Calculated properties

Task: estimate the HSE06 result for CdZn4S3Se2 (R3m).
Answer: calculated band gap Eg 1.83 eV

Q: What does HSE06 give for CuPS3 (P42/mnm)?
A: The calculated band gap Eg is 2.35 eV.
As measured, it has a band gap of 2.2 eV (298 K, UV-vis diffuse reflectance).

Task: estimate the B3LYP result for Ca2Sc2O5 (P4/mmm).
Answer: calculated band gap Eg 4.19 eV

Task: estimate the LDA result for tetragonal InAlP₂ (I-42d) (ε_biax = -3% in the (001) plane).
Answer: calculated band gap Eg 1.49 eV
In the lab, Al0.5In0.5P (alloy, F-43m) shows a smallest direct gap of 2.69 eV (film, 5 K).

Task: estimate the r2SCAN result for rhombohedral HgZn₄Te₅ (R3m) (at 0.5 gigapascals).
Answer: calculated band gap Eg 0.91 eV

Task: estimate the r2SCANh result for SiSn (P63mc) (+1% biaxial strain in the (0001) plane).
Answer: calculated band gap Eg 0.89 eV

Q: What does r2SCAN+rVV10 give for WCu (P4/mmm) (on the lattice of WIr)?
A: The calculated band gap Eg is 0.00 eV.

Task: estimate the r2SCAN+rVV10 result for tetragonal Cs₂MgPbSe₄ (I-42m).
Answer: calculated band gap Eg 1.39 eV

Task: estimate the AM05 result for Ni5Ag3 (Cmmm).
Answer: calculated band gap Eg 0.00 eV

Task: estimate the HSE06 result for trigonal TaHf₄VC₃ (P3m1).
Answer: calculated band gap Eg 0.00 eV

Q: What does HSE06 give for tetragonal V₂MoAu (P4/mmm) (in the unit cell of Ti₂MoAu)?
A: The calculated band gap Eg is 0.00 eV.

Q: What does LDA give for tetragonal NbNi₂Cu (P4/mmm)?
A: The calculated band gap Eg is 0.00 eV.

Q: What does HISS give for rhombohedral In₅N₂As₂Sb (R3m)?
A: The calculated band gap Eg is 0.00 eV.

Task: estimate the HSEsol result for YPdZn2Al (Imm2).
Answer: calculated band gap Eg 0.00 eV

Task: estimate the HSEsol result for tetragonal SrScSb (P4/nmm).
Answer: calculated band gap Eg 0.00 eV

Task: estimate the PBEsol+DMFT result for trigonal SrFe₂O₆ (P-31m) (in the unit cell of SrRu₂O₆).
Answer: calculated band gap Eg 1.57 eV

Q: What does HSE06 give for In2Ga2AsP3 (R3m) (at 0.5 GPa)?
A: The calculated band gap Eg is 0.76 eV.

Q: What does r2SCAN give for LiIrSe2 (P-3m1) (on the lattice of LiIrS2)?
A: The calculated band gap Eg is 0.90 eV.

Q: What does PBEsol give for Ga4AlBN6 (R3) (at 6 GPa)?
A: The calculated band gap Eg is 2.86 eV.

Task: estimate the HSE06 result for hexagonal TiPtGe (P-62m).
Answer: calculated band gap Eg 0.00 eV

Q: What does LDA give for trigonal CsK₂F₃ (P-3m1)?
A: The calculated band gap Eg is 5.60 eV.

Task: estimate the r2SCAN result for Ag3CuCl4 (I-42m).
Answer: calculated band gap Eg 0.75 eV

Q: What does B1WC give for cubic LaOF (F-43m)?
A: The calculated band gap Eg is 6.54 eV.

Q: What does PBEsol give for SrSn2SbAs (C2/m)?
A: The calculated band gap Eg is 0.00 eV.